DFT results

| Compound | Symmetry | Case | Theory | Remark | V/N [Å3/atom] | observed |
|---|---|---|---|---|---|---|
| Mn10Fe2InGa3 | Pm | - | PBE | - | 12.6 | - |
| Fe-Co-Ni compound Fe4Co3Ni | I4/mmm, No. 139 | - | EAM (force field) | - | 11.4 | - |
| TaTi3Si2Ge2 | Pmmm, No. 47 | - | PET-OMAD-S (machine-learned potential) | - | 15.2 | - |
| beta-HgS | - | - | MACE-MPA-0+D3(BJ) (machine-learned potential) | - | 26.1 | volume = 25.05 Å³/atom (diffraction) |
| TiW | Cmmm | +1.5% uniaxial strain along [010] | PBEsol | - | 15.7 | - |
| half-Heusler TiCoSb | - | - | revPBE | - | 17.4 | - |
| scandium calcium titanium oxide Sc2CaTiO6 | R3, No. 146 | - | SevenNet-l3i5 (machine-learned potential) | - | 12.2 | - |
| Mg3S2Se | P-6m2 | - | SCAN | - | 18.6 | - |
| indium nitride InN | - | -0.75% uniaxial strain along [1-100] | PBEsol | - | 15.4 | unstrained InN (P63mc): volume = 15.39 Å³/atom (diffraction) |
| HfGe2SiO8 | Pmmm | - | SevenNet-l3i5 (machine-learned potential) | - | 10.1 | - |
| cadmium mercury zinc telluride CdHgZnTe3 | P3m1, No. 156 | - | PET-OMat-S+D3(BJ) (machine-learned potential) | - | 32.6 | - |
| Zr-Ag compound ZrAg | R-3m, No. 166 | - | LDA | - | 18.6 | ZrAg (P4/nmm): volume = 19.85 Å³/atom (diffraction) |
| GeGa2Te4 | R-3m, No. 166 | at 1.5 GPa | rev-vdW-DF2 | - | 26.0 | - |
| trigonal Se | - | - | PBE+D3(BJ) | doubtful: it relaxed to a cell whose proportions differ from the given one's by over 8% | 24.3 | volume = 26.10 Å³/atom (diffraction) |
| SnSi7C8 | P3m1 | -2% uniaxial strain along [0001] | GFN1-xTB (tight binding) | - | 11.4 | - |
| Ru-Al compound RuAl2 | I4/mmm, No. 139 | -1% uniaxial strain along [100] | PBEsol | - | 13.6 | - |
| CsH2SbO4 | P21, No. 4 | - | PBE | - | 18.6 | - |
| stishovite (SiO2) | - | +1.5% uniaxial strain along [100] | PBEsol | - | 7.9 | unstrained SiO2 (P42/mnm): volume = 7.77 Å³/atom (diffraction) |
| TiAg3 | Pm-3m | - | EAM (force field) | - | 17.3 | - |
| Mo-Co compound MoCo2 | Fd-3m, No. 227 | - | MACE-MPA-0 (machine-learned potential) | - | 12.0 | - |
| Pt3Fe | P4/mmm | +3.6% biaxial strain in the (001) plane | PBE | - | 15.3 | unstrained Pt3Fe (Pm-3m): volume = 14.42 Å³/atom (diffraction) |
| HfZrSe4 | R-3m | - | PBE | - | 22.3 | - |
| Cu-Ag-Sn compound Cu2AgSn | Fm-3m, No. 225 | - | LDA | - | 14.9 | - |
| W-Mo compound WMo5 | C2/m, No. 12 | - | EAM (force field) | - | 15.7 | - |